Calculated properties

## Al₅CoTa (space group P4/mmm)
DFT-r2SCAN results
bare plasma frequency ω_pl: 4.93 eV
root mean square (RMS) electron velocity on the Fermi surface: 5.73 ×10⁵ m/s
bulk resistivity × electron mean free path: 12.6 ×10⁻¹⁶ Ω m²
smallest principal plasma frequency: 3.59 eV
largest intraband plasma frequency: 5.48 eV
resistivity scaling figure of merit ρλ for the best axis: 10.4 ×10⁻¹⁶ Ω m²

## Ni2FeSe4 (space group C2/m)
DFT-r2SCAN results
bare plasma frequency ω_pl: 3.02 eV
root mean square (RMS) electron velocity on the Fermi surface: 3.75 ×10⁵ m/s
bulk resistivity × electron mean free path: 22.5 ×10⁻¹⁶ Ω m²
smallest principal plasma frequency: 2.36 eV
largest intraband plasma frequency: 3.60 eV
resistivity scaling figure of merit ρλ for the best axis: 17.1 ×10⁻¹⁶ Ω m²

## Mn₉Ta₂Sc (space group R3̄m)
DFT-r2SCAN results
bare plasma frequency ω_pl: 1.08 eV
root mean square (RMS) electron velocity on the Fermi surface: 1.02 ×10⁵ m/s
bulk resistivity × electron mean free path: 46.9 ×10⁻¹⁶ Ω m²
smallest principal plasma frequency: 1.06 eV
largest intraband plasma frequency: 1.11 eV
resistivity scaling figure of merit ρλ for the best axis: 42.1 ×10⁻¹⁶ Ω m²

## ZnAuLaSr (space group F4̄3m)
DFT-r2SCAN results
bare plasma frequency ω_pl: 4.23 eV
root mean square (RMS) electron velocity on the Fermi surface: 5.29 ×10⁵ m/s
bulk resistivity × electron mean free path: 15.5 ×10⁻¹⁶ Ω m²

## CoSi (cobalt monosilicide) (space group C2/m)
DFT-r2SCAN results
bare plasma frequency ω_pl: 2.15 eV
root mean square (RMS) electron velocity on the Fermi surface: 2.20 ×10⁵ m/s
bulk resistivity × electron mean free path: 33.1 ×10⁻¹⁶ Ω m²
smallest principal plasma frequency: 1.58 eV
largest intraband plasma frequency: 2.81 eV
resistivity scaling figure of merit ρλ for the best axis: 22.5 ×10⁻¹⁶ Ω m²

## Pd₅MnP (space group P4/mmm)
DFT-r2SCAN results
bare plasma frequency ω_pl: 4.65 eV
root mean square (RMS) electron velocity on the Fermi surface: 7.10 ×10⁵ m/s
bulk resistivity × electron mean free path: 16.7 ×10⁻¹⁶ Ω m²
smallest principal plasma frequency: 4.43 eV
largest intraband plasma frequency: 5.07 eV
resistivity scaling figure of merit ρλ for the best axis: 13.3 ×10⁻¹⁶ Ω m²

## PtLaCaSr₂ (space group P4/mmm)
DFT-r2SCAN results
bare plasma frequency ω_pl: 2.56 eV
root mean square (RMS) electron velocity on the Fermi surface: 3.98 ×10⁵ m/s
bulk resistivity × electron mean free path: 32.0 ×10⁻¹⁶ Ω m²
smallest principal plasma frequency: 2.32 eV
largest intraband plasma frequency: 2.99 eV
resistivity scaling figure of merit ρλ for the best axis: 23.1 ×10⁻¹⁶ Ω m²

## Co₉Hf₂Y (space group R3̄m)
DFT-r2SCAN results
bare plasma frequency ω_pl: 2.75 eV
root mean square (RMS) electron velocity on the Fermi surface: 1.92 ×10⁵ m/s
bulk resistivity × electron mean free path: 16.8 ×10⁻¹⁶ Ω m²
smallest principal plasma frequency: 2.70 eV
largest intraband plasma frequency: 2.78 eV
resistivity scaling figure of merit ρλ for the best axis: 16.5 ×10⁻¹⁶ Ω m²

## Ce₃LiRb₄Se₈ (space group R3̄m)
r²SCAN+rVV10 results
bare plasma frequency ω_pl: 0.10 eV
root mean square (RMS) electron velocity on the Fermi surface: 0.09 ×10⁵ m/s
bulk resistivity × electron mean free path: 540 ×10⁻¹⁶ Ω m²
smallest principal plasma frequency: 0.02 eV
largest intraband plasma frequency: 0.12 eV
resistivity scaling figure of merit ρλ for the best axis: 367 ×10⁻¹⁶ Ω m²

## AuCa₃Sr (space group Cm)
DFT-r2SCAN results
bare plasma frequency ω_pl: 2.34 eV
root mean square (RMS) electron velocity on the Fermi surface: 3.05 ×10⁵ m/s
bulk resistivity × electron mean free path: 30.1 ×10⁻¹⁶ Ω m²
smallest principal plasma frequency: 2.04 eV
largest intraband plasma frequency: 2.59 eV
resistivity scaling figure of merit ρλ for the best axis: 25.7 ×10⁻¹⁶ Ω m²

## Pt₂Pd₃Ni₂ (space group C2/m)
DFT-r2SCAN results
bare plasma frequency ω_pl: 4.46 eV
root mean square (RMS) electron velocity on the Fermi surface: 3.58 ×10⁵ m/s
bulk resistivity × electron mean free path: 11.3 ×10⁻¹⁶ Ω m²
smallest principal plasma frequency: 4.32 eV
largest intraband plasma frequency: 4.54 eV
resistivity scaling figure of merit ρλ for the best axis: 10.2 ×10⁻¹⁶ Ω m²

## Ni₅Si₃ (space group Cmmm)
DFT-r2SCAN results
bare plasma frequency ω_pl: 5.30 eV
root mean square (RMS) electron velocity on the Fermi surface: 5.41 ×10⁵ m/s
bulk resistivity × electron mean free path: 9.78 ×10⁻¹⁶ Ω m²
smallest principal plasma frequency: 4.62 eV
largest intraband plasma frequency: 6.04 eV
resistivity scaling figure of merit ρλ for the best axis: 7.50 ×10⁻¹⁶ Ω m²

## delta-YH2 (space group Fm-3m)
DFT-r2SCAN results
bare plasma frequency ω_pl: 4.74 eV
root mean square (RMS) electron velocity on the Fermi surface: 6.85 ×10⁵ m/s
bulk resistivity × electron mean free path: 15.1 ×10⁻¹⁶ Ω m²
observed: YH2 (Fm-3m): plasma energy 4.45 eV (film, ellipsometry)

## Zn₄AuPt (space group C2/m)
DFT-r2SCAN results
bare plasma frequency ω_pl: 7.50 eV
root mean square (RMS) electron velocity on the Fermi surface: 11.1 ×10⁵ m/s
bulk resistivity × electron mean free path: 10.4 ×10⁻¹⁶ Ω m²
smallest principal plasma frequency: 6.19 eV
largest intraband plasma frequency: 8.12 eV
resistivity scaling figure of merit ρλ for the best axis: 9.09 ×10⁻¹⁶ Ω m²

## La2Au4SnSb (space group P-3m1)
DFT-r2SCAN results
bare plasma frequency ω_pl: 3.54 eV
root mean square (RMS) electron velocity on the Fermi surface: 5.57 ×10⁵ m/s
bulk resistivity × electron mean free path: 23.1 ×10⁻¹⁶ Ω m²
smallest principal plasma frequency: 2.86 eV
largest intraband plasma frequency: 3.84 eV
resistivity scaling figure of merit ρλ for the best axis: 19.7 ×10⁻¹⁶ Ω m²

## Nb3CSe3 (space group P21/m)
DFT-r2SCAN results
bare plasma frequency ω_pl: 2.41 eV
root mean square (RMS) electron velocity on the Fermi surface: 3.36 ×10⁵ m/s
bulk resistivity × electron mean free path: 32.3 ×10⁻¹⁶ Ω m²
smallest principal plasma frequency: 1.30 eV
largest intraband plasma frequency: 3.67 eV
resistivity scaling figure of merit ρλ for the best axis: 16.2 ×10⁻¹⁶ Ω m²

## GaAuBa₂P (space group P2₁/m)
r²SCAN+rVV10 results
bare plasma frequency ω_pl: 2.24 eV
root mean square (RMS) electron velocity on the Fermi surface: 3.78 ×10⁵ m/s
bulk resistivity × electron mean free path: 42.6 ×10⁻¹⁶ Ω m²
smallest principal plasma frequency: 1.47 eV
largest intraband plasma frequency: 3.08 eV
resistivity scaling figure of merit ρλ for the best axis: 26.9 ×10⁻¹⁶ Ω m²

## Bi₄Pd (space group P4/nbm)
r²SCAN+rVV10 results
bare plasma frequency ω_pl: 5.30 eV
root mean square (RMS) electron velocity on the Fermi surface: 8.41 ×10⁵ m/s
bulk resistivity × electron mean free path: 15.8 ×10⁻¹⁶ Ω m²
smallest principal plasma frequency: 5.18 eV
largest intraband plasma frequency: 5.55 eV
resistivity scaling figure of merit ρλ for the best axis: 14.6 ×10⁻¹⁶ Ω m²

## Mo₃Ta₂ (space group P4/mmm)
DFT-r2SCAN results
bare plasma frequency ω_pl: 7.21 eV
root mean square (RMS) electron velocity on the Fermi surface: 8.33 ×10⁵ m/s
bulk resistivity × electron mean free path: 8.38 ×10⁻¹⁶ Ω m²
smallest principal plasma frequency: 6.74 eV
largest intraband plasma frequency: 7.43 eV
resistivity scaling figure of merit ρλ for the best axis: 7.85 ×10⁻¹⁶ Ω m²

## GaMg₁₄Sb (space group Amm2)
DFT-r2SCAN results
bare plasma frequency ω_pl: 4.79 eV
root mean square (RMS) electron velocity on the Fermi surface: 7.56 ×10⁵ m/s
bulk resistivity × electron mean free path: 17.2 ×10⁻¹⁶ Ω m²
smallest principal plasma frequency: 4.56 eV
largest intraband plasma frequency: 4.98 eV
resistivity scaling figure of merit ρλ for the best axis: 16.1 ×10⁻¹⁶ Ω m²

## In₃IrY₈ (space group P6₃mc)
DFT-r2SCAN results
bare plasma frequency ω_pl: 0.33 eV
root mean square (RMS) electron velocity on the Fermi surface: 1.73 ×10⁵ m/s
bulk resistivity × electron mean free path: 853 ×10⁻¹⁶ Ω m²
smallest principal plasma frequency: 0.27 eV
largest intraband plasma frequency: 0.36 eV
resistivity scaling figure of merit ρλ for the best axis: 780 ×10⁻¹⁶ Ω m²

## Mg3Au2Ga (space group Immm)
DFT-r2SCAN results
bare plasma frequency ω_pl: 6.93 eV
root mean square (RMS) electron velocity on the Fermi surface: 10.8 ×10⁵ m/s
bulk resistivity × electron mean free path: 11.6 ×10⁻¹⁶ Ω m²
smallest principal plasma frequency: 4.56 eV
largest intraband plasma frequency: 8.01 eV
resistivity scaling figure of merit ρλ for the best axis: 8.88 ×10⁻¹⁶ Ω m²

## NbTiSe₄ (space group C2/m)
r²SCAN+rVV10 results
bare plasma frequency ω_pl: 3.39 eV
root mean square (RMS) electron velocity on the Fermi surface: 4.83 ×10⁵ m/s
bulk resistivity × electron mean free path: 21.2 ×10⁻¹⁶ Ω m²
smallest principal plasma frequency: 1.32 eV
largest intraband plasma frequency: 4.22 eV
resistivity scaling figure of merit ρλ for the best axis: 13.8 ×10⁻¹⁶ Ω m²

## LaFeNi4 (space group P-6m2)
DFT-r2SCAN results
bare plasma frequency ω_pl: 3.73 eV
root mean square (RMS) electron velocity on the Fermi surface: 3.46 ×10⁵ m/s
bulk resistivity × electron mean free path: 14.3 ×10⁻¹⁶ Ω m²
smallest principal plasma frequency: 3.48 eV
largest intraband plasma frequency: 4.18 eV
resistivity scaling figure of merit ρλ for the best axis: 11.6 ×10⁻¹⁶ Ω m²

## La13Zn2 (space group P-1)
DFT-r2SCAN results
bare plasma frequency ω_pl: 1.61 eV
root mean square (RMS) electron velocity on the Fermi surface: 1.70 ×10⁵ m/s
bulk resistivity × electron mean free path: 34.9 ×10⁻¹⁶ Ω m²
smallest principal plasma frequency: 1.41 eV
largest intraband plasma frequency: 1.78 eV
resistivity scaling figure of merit ρλ for the best axis: 29.3 ×10⁻¹⁶ Ω m²

## Sr5Ga2As (space group I4/mcm)
DFT-r2SCAN results
bare plasma frequency ω_pl: 1.83 eV
root mean square (RMS) electron velocity on the Fermi surface: 3.22 ×10⁵ m/s
bulk resistivity × electron mean free path: 53.4 ×10⁻¹⁶ Ω m²
smallest principal plasma frequency: 1.39 eV
largest intraband plasma frequency: 2.02 eV
resistivity scaling figure of merit ρλ for the best axis: 44.0 ×10⁻¹⁶ Ω m²

## Al₃Zn₂Y₃ (space group Cmcm)
DFT-r2SCAN results
bare plasma frequency ω_pl: 2.58 eV
root mean square (RMS) electron velocity on the Fermi surface: 3.53 ×10⁵ m/s
bulk resistivity × electron mean free path: 27.9 ×10⁻¹⁶ Ω m²
smallest principal plasma frequency: 2.20 eV
largest intraband plasma frequency: 2.84 eV
resistivity scaling figure of merit ρλ for the best axis: 23.8 ×10⁻¹⁶ Ω m²

## Ga₅Pd₂Mg (space group Immm)
DFT-r2SCAN results
bare plasma frequency ω_pl: 5.75 eV
root mean square (RMS) electron velocity on the Fermi surface: 8.36 ×10⁵ m/s
bulk resistivity × electron mean free path: 13.0 ×10⁻¹⁶ Ω m²
smallest principal plasma frequency: 4.86 eV
largest intraband plasma frequency: 6.33 eV
resistivity scaling figure of merit ρλ for the best axis: 10.9 ×10⁻¹⁶ Ω m²

## Ti2CrSi6 (space group C222)
DFT-r2SCAN results
bare plasma frequency ω_pl: 3.32 eV
root mean square (RMS) electron velocity on the Fermi surface: 4.04 ×10⁵ m/s
bulk resistivity × electron mean free path: 20.5 ×10⁻¹⁶ Ω m²
smallest principal plasma frequency: 3.14 eV
largest intraband plasma frequency: 3.42 eV
resistivity scaling figure of merit ρλ for the best axis: 17.4 ×10⁻¹⁶ Ω m²

## Ag₄PdSr (space group F4̄3m)
DFT-r2SCAN results
bare plasma frequency ω_pl: 4.85 eV
root mean square (RMS) electron velocity on the Fermi surface: 8.50 ×10⁵ m/s
bulk resistivity × electron mean free path: 17.9 ×10⁻¹⁶ Ω m²

## Zn₄RhCa (space group Pmma)
DFT-r2SCAN results
bare plasma frequency ω_pl: 4.05 eV
root mean square (RMS) electron velocity on the Fermi surface: 5.60 ×10⁵ m/s
bulk resistivity × electron mean free path: 17.8 ×10⁻¹⁶ Ω m²
smallest principal plasma frequency: 3.09 eV
largest intraband plasma frequency: 4.96 eV
resistivity scaling figure of merit ρλ for the best axis: 12.0 ×10⁻¹⁶ Ω m²

## InPtIrSc (space group I4̄m2)
DFT-r2SCAN results
bare plasma frequency ω_pl: 5.33 eV
root mean square (RMS) electron velocity on the Fermi surface: 8.80 ×10⁵ m/s
bulk resistivity × electron mean free path: 15.5 ×10⁻¹⁶ Ω m²
smallest principal plasma frequency: 2.82 eV
largest intraband plasma frequency: 8.33 eV
resistivity scaling figure of merit ρλ for the best axis: 6.50 ×10⁻¹⁶ Ω m²